Calculated properties

In experiments on Ta2O5 (Pmmm), the volume is 12.73 Å³/atom (diffraction). DFT (r2SCAN) gives tantalum pentoxide (Ta₂O₅) in C2/m, monoclinic (remark: doubtful: it relaxed to a cell whose proportions differ from the given one's by over 8%) a V/N of 17.5 A^3/atom.
rev-vdW-DF2 gives the point defect Y_Sc (5-fold site) in Sc₈Ru₂Al in Cm, monoclinic (1 of 24 replaced) (remark: doubtful: it includes the strain energy of another functional's geometry) a substitution energy E_sub of 0.12 eV.
SevenNet-0 (machine-learned potential) predicts that CoCuAu₄Sn₈ in P1̄, triclinic has an E_form of -0.15 eV/atom.
hybrid DFT (HSE06) predicts that the (101) surface of Sc5AuCu4 in P4/mmm (12.7 Å film) has a D(E) averaged from about 0.2 eV below to about 0.2 eV above EF of 0.511 states/eV per atom.